DFT results

MACE-MPA-0 (machine-learned potential) run on Ag3AsO4 (trisilver arsenate) in R3c, rhombohedral finished: cell volume per atom = 15.4 Å³/atom [measured: Ag3AsO4 (P-43n): volume 14.31 Å³/atom (diffraction)]
HSE run on (001)-oriented TiTl2Cl2Br4 surface in C2/m, monoclinic, 11.7 Å thin film finished: computed band gap E_g = 2.84 eV
TM run on TaCs3O4 in I-42m, tetragonal finished: average electron effective mass = 0.50 mₑ
HSE run on SnAg2PdMg4 in R-3m, rhombohedral, neutral Ag vacancy, 32-atom supercell, referenced to the pure elements (remark: doubtful: it includes the strain energy of another functional's geometry) finished: energy of formation = 0.38 eV
r²SCAN run on CoPt2Cu in R3m, (11-20) surface, 5.3 Å film finished: average distance from each atom to its closest neighbor = 2.466 Å, film thickness (nucleus to nucleus) = 4.034 Å, minimum interatomic distance = 2.324 Å
LDA run on CoLa6Te2 in P31m, trigonal, neutral La vacancy (14-fold site), 27-atom supercell, referenced to the pure elements (remark: doubtful: it includes the strain energy of another functional's geometry) finished: energy of formation = 1.99 eV
r²SCAN run on CsHSe in R3m, (11-20) surface, 14.0 Å film finished: E_surf = 0.17 J/m2
HSE run on PdPt3S4 in P42/m, P substituting for S, 1 in 16 (remark: doubtful: it includes the strain energy of another functional's geometry) finished: ΔE_sub = 0.90 eV
r²SCAN+D3(BJ) run on (010)-oriented VNbO5 surface in P2_1/m, monoclinic, 5.5 Å thin film finished: IP = 7.49 eV
r²SCAN run on ordered Hf0.5Zr0.5RuCo4 in P-4m2, tetragonal finished: cell volume per atom = 12.8 Å³/atom
GGA-PBEsol run on GaFe3Si2 in P6/mmm, hexagonal, Fe-site Co, dopant: Co, 16.7% finished: lattice parameter a = 4.894 Å, lattice parameter c = 3.743 Å, average of the 10 shortest interatomic distances from the doping site = 2.402 Å, relative variation of the volume per atom = -0.611 %
MACE-MPA-0 (machine-learned potential) run on TaRuCoZn in F-43m, neutral Ta-on-Co antisite, 32-atom cell, from the pure elements finished: energy of formation = 1.83 eV
SevenNet-l3i5 (machine-learned potential) run on Cu5Rh3 in Cmmm, orthorhombic finished: bulk elastic modulus = 158 GPa
GGA-PBEsol run on LiNb3O8 in Cmcm, Pb substituting for Li, 1 in 4 finished: computed widest gap in the density of states around E_F = 2.484 eV, computed gap between the highest occupied and lowest unoccupied levels = 0.000 eV [measured: undoped LiNb3O8 (P21/c): band gap 3.71 eV (powder, diffuse reflectance)]
optPBE-vdW run on (11-20)-oriented VKSe2 surface in P6_3/mmc, hexagonal, 3.5 Å thin film (remark: doubtful: it includes the strain energy of another functional's geometry) finished: E_surf = 0.42 J/m2
r²SCAN+rVV10 run on RuUB4 in Cmmm, orthorhombic finished: density of states within about 0.4 eV of the Fermi energy = 0.817 states/eV per atom
HSE run on GaPt2SrGe in P4/nmm, tetragonal (remark: doubtful: it includes the strain energy of another functional's geometry) finished: formation energy per atom = -0.91 eV per atom
PET-MAD-S 1.6 (machine-learned potential) run on SnAu6Pd in P-6m2, hexagonal, Sn-site Sb, 1/6 substitution finished: ΔE_sub = 0.51 eV
r²SCAN run on (010)-oriented TiNiLa2O6 surface in P2_1/c, monoclinic, 5.5 Å thin film finished: highest spin moment of any atom = 1.610 μB
SevenNet-0 (machine-learned potential) run on Nb2Mg3CaN6 in P1, triclinic finished: shear modulus (VRH average) = 51.45 GPa, VRH-averaged elastic modulus E = 136.4 GPa, highest zone-center phonon frequency of the computed cell = 745.9 cm-1, ΔH_mix relative to Ca2NbN3 (C2/c) and Mg2NbN3 (C2/c) = 29.27 meV atom⁻¹, ν_VRH = 0.326, polycrystalline longitudinal elastic wave velocity v_l = 7.109 km s⁻¹
LDA run on CoIrLaP2 in I-4m2, tetragonal finished: density of states within about 0.4 eV of the Fermi energy = 0.690 states/eV per atom
r²SCAN+SOC run on Ag2Sr3 in R-3, rhombohedral finished: density of states within about 0.4 eV of the Fermi energy = 0.720 states/eV per atom
r²SCAN run on ZnLaAs2 in P4/nmm, tetragonal finished: formation energy per atom = -0.92 eV per atom
GGA-PBEsol run on (100)-oriented WHfSi surface in Pnma, orthorhombic, 10.3 Å thin film finished: computed band gap E_g = 0.00 eV
optB88-vdW run on (11-20)-oriented WTiN2 surface in P3m1, trigonal, 4.6 Å thin film finished: electron work function = 3.92 eV
HSE run on (110)-oriented L21 SnCuRh2 surface, 6.5 Å thin film finished: electron work function = 4.83 eV
GGA-PBEsol run on AuRbO in I4/mmm, tetragonal finished: shear modulus (VRH average) = 12.60 GPa, VRH-averaged elastic modulus E = 33.09 GPa, elastic stiffness coefficient c11 = 55.01 GPa, elastic stiffness coefficient c12 = 23.53 GPa, elastic stiffness coefficient c13 = 13.63 GPa, elastic stiffness coefficient c33 = 54.65 GPa
GGA-PBEsol run on VW2 in I4/mmm, (001) surface, 4.6 Å film finished: electron work function = 3.93 eV
r²SCAN+D3(BJ)-ATM+SOC run on (10-10)-oriented Bi2ZnSc6 surface in P-62m, hexagonal, 13.5 Å thin film finished: density of states within about 0.2 eV of the Fermi energy = 1.346 states/eV per atom
GGA-PBEsol run on Ra2TeF2 in I4/mmm, tetragonal finished: cell volume per atom = 28.0 Å³/atom
GGA-PBEsol run on ordered Zn0.875Hg0.125Se0.25Te0.5S0.25 in P1, triclinic finished: mean nearest-neighbour (NN) distance of mercury for a coordination number of 4 = 2.657 Å
GGA-PBEsol run on (001)-oriented Pb6MgS7 surface in C2/m, monoclinic, 9.1 Å thin film finished: computed min. direct gap = 1.275 eV